{"formula": "potassium lead chloride", "sg": "P2_1/c", "xc": "BLYP", "remark": "without LO-TO splitting", "highest optical phonon frequency at Γ [1/cm]": 209}
{"formula": "diamond (carbon)", "expt.": "highest zone-centre phonon = 1332 cm⁻¹ (diamond, single crystal, T2g, Raman)", "xc": "rVV10", "remark": "without LO-TO splitting", "highest optical phonon frequency at Γ [1/cm]": 1283}
{"formula": "rutile zinc fluoride", "expt.": "highest zone-centre phonon = 522 cm⁻¹ (polarized Raman scattering at room temperature)", "xc": "r2SCAN0", "remark": "without LO-TO splitting", "highest optical phonon frequency at Γ [1/cm]": 538}
{"formula": "sulvanite Cu3VS4", "xc": "revPBE", "remark": "without LO-TO splitting", "highest optical phonon frequency at Γ [1/cm]": 431}
{"formula": "pyrochlore lanthanum hafnate", "sg": "Fd-3m", "expt.": "highest zone-centre phonon = 755 cm⁻¹ (pyrochlore, powder, highest Raman-active mode, F2g, Raman spectroscopy)", "xc": "vdW-DF2", "remark": "without LO-TO splitting", "highest optical phonon frequency at Γ [1/cm]": 715}
{"formula": "chalcopyrite silver gallium telluride", "xc": "revPBE", "remark": "without LO-TO splitting", "highest optical phonon frequency at Γ [1/cm]": 185}
{"formula": "CsCl-type cesium bromide", "expt.": "highest zone-centre phonon = 76.39 cm⁻¹ (measured phonon dispersion)", "xc": "revPBE+D3", "remark": "without LO-TO splitting", "highest optical phonon frequency at Γ [1/cm]": 61}
{"formula": "alpha-Sn", "sg": "Fd-3m", "expt.": "Sn (diamond cubic (alpha-Sn), Fd-3m): highest zone-centre phonon = 198 cm⁻¹ (film, 300 K, Raman spectroscopy)", "xc": "BEEF-vdW", "remark": "without LO-TO splitting", "highest optical phonon frequency at Γ [1/cm]": 168}
{"formula": "BiCu3S3", "sg": "P2_12_12_1", "expt.": "BiCu3S3 (P212121): highest zone-centre phonon = 331 cm⁻¹ (film, Raman)", "xc": "r2SCAN+D4", "remark": "without LO-TO splitting", "highest optical phonon frequency at Γ [1/cm]": 356}
{"formula": "anti-ReO3 copper nitride", "expt.": "Cu3N (cubic anti-ReO3, Pm-3m): highest zone-centre phonon = 629.1 cm⁻¹ (film, FTIR reflectivity and transmissivity)", "xc": "PBEsol, harmonic, on the crystal relaxed again in that", "remark": "without LO-TO splitting", "highest optical phonon frequency at Γ [1/cm]": 672}
{"formula": "tetragonal BiOI", "sg": "P4/nmm", "xc": "vdW-DF3-opt2", "remark": "without LO-TO splitting", "highest optical phonon frequency at Γ [1/cm]": 425}
{"formula": "alpha-lithium iridate", "expt.": "highest zone-centre phonon = 640 cm⁻¹ (powder, micro-Raman)", "xc": "r2SCAN+D4", "remark": "without LO-TO splitting", "highest optical phonon frequency at Γ [1/cm]": 631}
{"formula": "Cs2AgBiBr6", "sg": "Fm-3m", "expt.": "highest zone-centre phonon = 177.3 cm⁻¹ (single crystal, multi-wavelength Raman spectroscopy)", "xc": "r2SCAN+D4", "remark": "without LO-TO splitting", "highest optical phonon frequency at Γ [1/cm]": 178}
{"formula": "monoclinic potassium hexafluoroyttrate", "xc": "rVV10", "remark": "without LO-TO splitting", "highest optical phonon frequency at Γ [1/cm]": 453}
{"formula": "rock-salt tin telluride", "expt.": "zone-centre TO phonon = 3.2 meV (rock salt, 4 K)", "xc": "r2SCANh", "remark": "negative for an imaginary frequency, so the structure is unstable in this method; without LO-TO splitting", "highest optical phonon frequency at Γ [1/cm]": -66}
{"formula": "vanadium aluminum carbide MAX phase", "sg": "P6_3/mmc", "xc": "AM05", "remark": "without LO-TO splitting", "highest optical phonon frequency at Γ [1/cm]": 728}